{"formula": "ordered In0.75Ga0.25N", "sg": "I-42m", "xc": "r2SCAN meta-GGA", "average volume per atom [A^3/atom]": 14.5}
{"formula": "BVO4", "sg": "I-4", "xc": "DFT (PBEsol)", "average volume per atom [A^3/atom]": 15.0}
{"formula": "B3N2As", "sg": "I-4m2", "case": "+2.25% uniaxial strain along [110]", "xc": "PET-MAD-S 1.6 (machine-learned potential)", "average volume per atom [A^3/atom]": 8.2}
{"formula": "wurtzite CdSe", "xc": "r2SCAN meta-GGA", "average volume per atom [A^3/atom]": 28.9, "observed": "volume 28.05 Å³/atom (diffraction)"}
{"formula": "KAgAu2Se2", "sg": "C2/m", "xc": "r²SCAN+D3(BJ)-ATM", "average volume per atom [A^3/atom]": 27.6}
{"formula": "SNF", "sg": "P-421c", "xc": "vdW-DF", "average volume per atom [A^3/atom]": 15.0}
{"formula": "YPt3P", "sg": "P4mm", "xc": "HSEsol", "average volume per atom [A^3/atom]": 16.8}
{"formula": "In4GaP3Sb2", "sg": "R3m", "xc": "BLYP+D3", "average volume per atom [A^3/atom]": 29.9}
{"formula": "2H-WSe2", "xc": "GFN1-xTB (tight binding)", "average volume per atom [A^3/atom]": 18.9, "observed": "volume 20.26 Å³/atom (diffraction)"}
{"formula": "hexagonal YPdAl", "sg": "P-62m", "xc": "TM", "average volume per atom [A^3/atom]": 19.5}
{"formula": "ordered Mo2Si0.75Ge0.25", "sg": "P422", "xc": "r2SCAN meta-GGA", "average volume per atom [A^3/atom]": 14.6}
{"formula": "Fe2Pt3Ni", "sg": "C2/m", "xc": "DFT (PBEsol)", "average volume per atom [A^3/atom]": 13.3}
{"formula": "Nb2VAu9", "sg": "P-3m1", "xc": "HSEsol", "remark": "doubtful", "average volume per atom [A^3/atom]": 17.3}
{"formula": "Pd", "sg": "Fm-3m", "xc": "AM05", "average volume per atom [A^3/atom]": 14.5, "observed": "volume 14.75 Å³/atom (diffraction)"}
{"formula": "BaMg2SeS2", "sg": "Immm", "case": "+1.5% uniaxial strain along [001]", "xc": "r2SCAN meta-GGA", "average volume per atom [A^3/atom]": 24.4}
{"formula": "CrN2", "sg": "P63/mmc", "xc": "DFT (PBEsol)", "average volume per atom [A^3/atom]": 7.7}
{"formula": "Zr3TiP2Se4", "sg": "Pm", "xc": "rVV10", "average volume per atom [A^3/atom]": 22.1}
{"formula": "Sc6TeO12", "sg": "R-3", "xc": "SOGGA11", "average volume per atom [A^3/atom]": 11.7}
{"formula": "Hf2Si", "sg": "I4/mcm", "case": "-1% uniaxial strain along [110]", "xc": "DFT (PBEsol)", "average volume per atom [A^3/atom]": 18.1}
{"formula": "Ag2ZnGeS4", "sg": "Pc", "xc": "r2SCAN meta-GGA", "average volume per atom [A^3/atom]": 21.5}
{"formula": "AlB2N3", "sg": "P3m1", "xc": "r²SCAN0", "average volume per atom [A^3/atom]": 7.3}
{"formula": "BeSe", "sg": "P42/mnm", "xc": "r2SCAN meta-GGA", "average volume per atom [A^3/atom]": 18.0}
{"formula": "SrCuTeF", "sg": "P4/nmm", "case": "-2.4% uniaxial strain along [100]", "xc": "DFT-LDA", "average volume per atom [A^3/atom]": 19.0}
{"formula": "Y2SnTe4", "sg": "C2/m", "xc": "HSE06 hybrid DFT", "average volume per atom [A^3/atom]": 35.7}